Simulation summary

Formula	Space group	Case	Theory	Remark	Result	experimental value
tetragonal CsBe₄P₃	P4/mmm	+2% axial strain in the [100] direction	GW (G0W0@LDA)	-	calculated minimum direct energy gap 1.553 eV	-
In2AlBAs4	Amm2	on the lattice of In2AlBP4	r²SCAN	doubtful: the gap is so narrow that the bands may be crossed or inverted	calculated minimum direct energy gap 0.106 eV	-
hexagonal AuIrO₂	P6₃/mmc	fixed AuAlO₂ cell	LDA+U	-	calculated minimum direct energy gap 1.113 eV	-
orthorhombic ordered Mg₀.₅Zn₀.₅O	Pmmn	biaxial ε∥ = +0.75%, (100) plane	B1WC	-	calculated minimum direct energy gap 4.362 eV	Mg0.5Zn0.5O (alloy, P63mc): band gap 4.5 eV (film)
orthorhombic Cl	Cmce	at a pressure of 8 GPa	optB86b-vdW	-	calculated minimum direct energy gap 2.112 eV	-
tetragonal K₂YbCl₄	I4/mmm	-	HSE06	-	calculated minimum direct energy gap 2.519 eV	-
trigonal BaTiV₂O₈	P-3m1	-	PBEsol	-	calculated minimum direct energy gap 2.273 eV	-
cubic Be₃ZnSe₄	P-43m	at a pressure of 10 GPa	optB88-vdW	-	calculated minimum direct energy gap 2.620 eV	-
YAgF4	P4/mmm	on the lattice of LaAgF4	LDA	-	calculated minimum direct energy gap 2.309 eV	-
rock-salt SnTe	-	+2% biaxial (111) strain at constant perpendicular cell length	PBEsol+SOC	doubtful: the gap is so narrow that the bands may be crossed or inverted	calculated minimum direct energy gap 0.182 eV	unstrained SnTe (NaCl type, Fm-3m): band gap 0.18 eV (300 K)
ZrSn2S5Se	P3m1	-1.6% biaxial strain in the (0001) plane	sX-LDA	-	calculated minimum direct energy gap 1.491 eV; strain energy per atom 6.477 meV atom⁻¹; mean biaxial stress (tension positive) -2.825 GPa	-
tetragonal NaInS₂	I-42d	-	SCAN	-	calculated minimum direct energy gap 2.472 eV	-
scheelite ZrGeO₄	-	at a pressure of 5 GPa	HSE06@PBE	-	calculated minimum direct energy gap 6.206 eV	-
rock-salt ZnO	Fm-3m	-	PBE0@PBE	-	calculated minimum direct energy gap 4.481 eV	ZnO (P63mc): band gap 3.4 eV (0 K)
tetragonal Ga₂Se₂Te	I4₁md	+0.5% axial strain in the [001] direction	B3PW91	-	calculated minimum direct energy gap 2.935 eV	-
Sr2Mn2OTe2F2	I4/mmm	-1.5% uniaxial strain along [110]	HSE06	-	calculated minimum direct energy gap 2.715 eV; largest atomic spin magnetic moment 4.250 μB; strain energy per atom 1.424 meV atom⁻¹; longitudinal stress in uniaxial tension (+) or compression (−) -1.500 GPa	-